Calculated properties

We ran WC on Pb4SnSe2Te3 (Imm2) (+3% biaxial strain in the (010) plane) and found that its mh* (harmonic average over directions) is 0.159 mₑ.
We ran LDA (VWN) on CdGeO3 (cadmium metagermanate) (R-3c) and found that its mh* (harmonic average over directions) is 1.836 mₑ.
We ran GGA-PBEsol on C10H8I2N2Ni (C2/c) (lattice fixed to that of C10H8I2N2Pt) (remark: doubtful) and found that its mh* (harmonic average over directions) is 5.915 mₑ.
When Au3VS3Te (R3m) is calculated with r²SCAN, the mh* (harmonic average over directions) is 0.631 mₑ, the Voigt–Reuss–Hill shear modulus is 15.53 GPa, the Young's modulus (Voigt–Reuss–Hill average) is 40.49 GPa, the second-order elastic constant C11 is 59.01 GPa and the second-order elastic constant C12 is 24.39 GPa.
When In3Al2P3Sb2 (Imm2) (-0.5% uniaxial strain along [100]) is calculated with GGA-PBEsol, the mh* (harmonic average over directions) is 0.139 mₑ, the strain energy is 0.178 meV/atom and the stress along the uniaxial loading direction (positive for tension) is -0.417 GPa.
When BaSn7P10 (P1) is calculated with SCAN (remark: doubtful), the mh* (harmonic average over directions) is 0.726 mₑ.
We ran GGA-PBEsol on Na2SeS (P63mc) (-0.8% biaxial strain in the (10-10) plane) (remark: doubtful) and found that its mh* (harmonic average over directions) is 0.655 mₑ.
When Mg2ZrTiO6 (R3) (biaxially strained by -1.2% in the (11-20) plane) is calculated with GGA-PBEsol (remark: doubtful), the mh* (harmonic average over directions) is 2.599 mₑ.
We ran r2SCAN+D3(BJ) on YInS3 (Cmc21) and found that its mh* (harmonic average over directions) is 0.643 mₑ and its median optical transition energy E_med is 6.127 eV.
We ran r2SCAN+D3(BJ) on C2H4O2SSe (Pc) (at 1.5 GPa) and found that its mh* (harmonic average over directions) is 1.403 mₑ.
We ran BLYP on Tl2VSCl5 (I4mm) (lattice fixed to that of Tl2TaSCl5) and found that its mh* (harmonic average over directions) is 2.932 mₑ.
We ran GGA-PBEsol on Tl2CdSiS4 (I-42m) (on the lattice of Tl2CdGeS4) and found that its mh* (harmonic average over directions) is 0.725 mₑ, its Voigt–Reuss–Hill shear modulus is 11.96 GPa, its Young's modulus (Voigt–Reuss–Hill average) is 31.96 GPa, its second-order elastic constant C11 is 50.44 GPa and its second-order elastic constant C12 is 19.29 GPa.
We ran GGA-PBEsol on Ag4TeO4S (P213) (at 20 GPa) and found that its mh* (harmonic average over directions) is 2.087 mₑ.
We ran r²SCAN on Ag2ZnSiTe4 (I-4) and found that its mh* (harmonic average over directions) is 0.237 mₑ.
When C6H2Br4 (P21/c) is calculated with rVV10 (remark: doubtful), the mh* (harmonic average over directions) is 1.630 mₑ.
When MoS2 (molybdenum disulfide) (P-6m2) (at 2 GPa) is calculated with rev-vdW-DF2, the mh* (harmonic average over directions) is 0.769 mₑ and the median optical transition energy E_med is 3.913 eV. As measured, MoS2 (2H, P63/mmc) at ambient pressure has a hole mass of 0.8 m_e (in the basal plane, 20 K, ARPES).
When Hg3PbS2Se2 (Cmm2) is calculated with GGA-PBEsol (remark: doubtful), the mh* (harmonic average over directions) is 1.259 mₑ.
When CuInGa4Se8 (P-42m) is calculated with GGA-PBEsol (remark: doubtful), the mh* (harmonic average over directions) is 0.972 mₑ.
We ran rVV10 on C16H22N2O4S (P1) and found that its mh* (harmonic average over directions) is 2.295 mₑ.
We ran EV93 on Al4SSe5 (C2/m) and found that its mh* (harmonic average over directions) is 0.862 mₑ.
We ran GGA-PBEsol on n = 3 Ruddlesden–Popper Sr4Ti3O10 (at 6 GPa) and found that its mh* (harmonic average over directions) is 1.377 mₑ.
We ran r²SCAN on Ti2Si5C7 (R3m) (-1.5% biaxial strain in the (0001) plane) and found that its mh* (harmonic average over directions) is 0.834 mₑ, its strain energy is 8.054 meV/atom and its mean biaxial stress (tension positive) is -7.829 GPa.
We ran GFN1-xTB (tight binding) on Si2GeC3 (Cm) (biaxially strained by +1.6% in the (100) plane) and found that its mh* (harmonic average over directions) is 0.866 mₑ.
We ran DFT-LDA on Hf3TiS8 (R-3m) (remark: doubtful: the gap is so narrow that the bands may be inverted) and found that its mh* (harmonic average over directions) is 0.276 mₑ.
We ran r²SCAN on Ga2TeSe4 (I4/m) (ε_[001] = +1%, uniaxial) and found that its mh* (harmonic average over directions) is 1.089 mₑ, its strain energy is 0.590 meV/atom and its stress along the uniaxial loading direction (positive for tension) is 0.771 GPa.
When C14H6Mn2O6 (P-1) (at 3 GPa) is calculated with HSE06+D3 (remark: doubtful), the mh* (harmonic average over directions) is 7.242 mₑ.
We ran mBJ on Sr3Nb2O8 (R-3m) and found that its mh* (harmonic average over directions) is 2.815 mₑ.
We ran r²SCAN on In2AlN3 (P3m1) ([0001] axis strained by +1.5%, remaining dimensions unchanged) and found that its mh* (harmonic average over directions) is 0.321 mₑ.
We ran HSE on Na2TaNbO6 (R3) (remark: doubtful) and found that its mh* (harmonic average over directions) is 3.081 mₑ.
When Al4CO4 (aluminum tetraoxycarbide) (Cmc21) ([001] axis strained by +1.5%, remaining dimensions unchanged) is calculated with DFT-LDA (remark: doubtful), the mh* (harmonic average over directions) is 5.565 mₑ.
When C13H6F3I2N (P212121) is calculated with DFT-LDA, the mh* (harmonic average over directions) is 1.693 mₑ.
When Na2FeC5N6H4O3 (Pnnm) ((001)-plane biaxial strain: -3%, cell clamped out of plane) is calculated with MS1 (remark: doubtful), the mh* (harmonic average over directions) is 5.136 mₑ.